First-principles data

Crystal & Symmetry & lab value & Functional & Result \\
\hline
rhombohedral calcium cyanate & R3c & - & r2SCAN+rVV10 & theoretical least direct gap 4.21 eV \\
chalcopyrite zinc tin phosphide & - & band gap 1.6 eV (chalcopyrite, direct, approximate value), band gap 1.6 eV (chalcopyrite), density 4.527 g/cm³ (chalcopyrite, X-ray) & hybrid DFT (HSE06) & theoretical least direct gap 1.69 eV; theoretical band gap with spin-orbit coupling 1.66 eV; density 4.48 g/cm³; energy above competing phases -18 meV/atom \\